* ZrTiSiGe in Pmmm: MACE-MPA-0 (machine-learned potential) average volume per atom 17.2 Å³/atom
* Cs2MgZnAg2S4 in C222: r2SCAN meta-GGA average volume per atom 27.0 Å³/atom
* copper zinc tin sulphide (Cu2ZnSnS4) in I-4: PET-OMat-S (machine-learned potential) average volume per atom 20.3 Å³/atom; vs experiment: volume = 20.02 Å³/atom (293 K, diffraction)
* Zr2MnNi2 in Immm: DFT (PBEsol) average volume per atom 15.4 Å³/atom
* TaMo2S3Se3 in Cm: r²SCAN+D3(BJ) average volume per atom 19.6 Å³/atom
* TaHf7N4 in P3m1, -0.8% (0001) biaxial strain: r2SCAN meta-GGA average volume per atom 15.0 Å³/atom
* MgHg2Te3 in P-3m1: r2SCAN meta-GGA average volume per atom 27.9 Å³/atom
* Ag2CdSiSe3Te in Cm, at a pressure of 1 GPa: HSE06 hybrid DFT average volume per atom 26.7 Å³/atom
* TiGaBr6 in R-3: PET-OMat-S (machine-learned potential) average volume per atom 28.3 Å³/atom
* SrCaO2 in P-3m1, P-3m1 site ordering, fraction of unlike pairs = 12%: MACE-MPA-0 (machine-learned potential) average volume per atom 15.9 Å³/atom
* In6GaN7 in R3, uniaxially strained by +2.4% along [1-100]: PET-OMat-S (machine-learned potential) average volume per atom 15.6 Å³/atom
* HfZrNiCo in F-43m: DFT (PBEsol) average volume per atom 15.5 Å³/atom
* Sn4Si3Ge in P3m1, -1.5% (0001) biaxial strain: DFT (PBEsol) average volume per atom 26.5 Å³/atom
* TiO2 in P63/mmc: rigid-ion Morse (force field) average volume per atom 23.3 Å³/atom; vs experiment: TiO2 (P42/mnm): volume = 10.41 Å³/atom (diffraction)
* AgAu2Pb in Cmc21: r2SCAN meta-GGA (remark: doubtful: it relaxed to a cell whose proportions differ from the given one's by over 8%) average volume per atom 21.3 Å³/atom
* MnPt2Co3 in C2/m, +0.75% uniaxial strain along [010]: PET-OMat-S (machine-learned potential) average volume per atom 12.1 Å³/atom
* CoPd5 in P-6m2, -0.8% (0001) biaxial strain: r²SCAN+rVV10 average volume per atom 14.2 Å³/atom
* Mn2Ni3AlS8 in R-3m: HSE06 hybrid DFT average volume per atom 17.6 Å³/atom
* ZrAu2Al in Fm-3m: DFT (PBEsol) average volume per atom 17.8 Å³/atom
* HfZr7 in Immm, +2.4% (100) biaxial strain: PET-OMAD-S (machine-learned potential) average volume per atom 22.8 Å³/atom
* Sr2V2O5 in Pmmm: PET-OMat-S (machine-learned potential) average volume per atom 13.7 Å³/atom
* Co3Ni3Cu2 in Pmn2_1: DFT (PBEsol) average volume per atom 10.6 Å³/atom
* LaB6 in Pm-3m: MS0 average volume per atom 10.1 Å³/atom; vs experiment: volume = 10.26 Å³/atom (diffraction)
* vacancy-ordered double perovskite dipotassium hexabromoosmate, uniaxially strained by +1% along [111]: MACE-MPA-0 (machine-learned potential) average volume per atom 33.9 Å³/atom; vs experiment: unstrained K2OsBr6 (Fm-3m): volume = 30.35 Å³/atom (diffraction)
* BaPb4Te5 in Immm: HSE06 hybrid DFT average volume per atom 36.4 Å³/atom
* Ti7Mo6 in R-3m, +0.75% biaxial strain in the (0001) plane: r2SCAN meta-GGA average volume per atom 16.8 Å³/atom
* Pt2Ni9Ge in I4/mmm, I4/mmm order with 56% unlike pairs: r2SCAN meta-GGA average volume per atom 11.6 Å³/atom
* GeSb2Se2Te2 in R-3m, at 0.5 GPa: DFT (PBEsol) average volume per atom 25.8 Å³/atom
* moganite (silicon(IV) oxide), uniaxially strained by +3% along [100]: DFT (PBEsol) average volume per atom 13.4 Å³/atom; vs experiment: unstrained SiO2 (C2/c): volume = 12.67 Å³/atom (298 K, diffraction)
* C18H4Cl4As4S4 in P-1, +1.5% uniaxial strain along [001]: r²SCAN+D4 average volume per atom 16.1 Å³/atom
* ZrCo6Ge4Si2 in P-6m2, +1% biaxial strain in the (0001) plane: PET-OMat-S (machine-learned potential) average volume per atom 13.1 Å³/atom
* wurtzite mercury(II) sulfide: r²SCAN+D3(BJ) average volume per atom 25.8 Å³/atom; vs experiment: HgS (F-43m): volume = 25.05 Å³/atom (diffraction)